SmMn(SeO3)2Cl (P-1): calculated and measured properties

### Volume
| source | value | notes |
|---|---|---|
| r2SCAN+U | 15.87 Å³/atom | calculated |
| experiment | 15.77 Å³/atom | diffraction |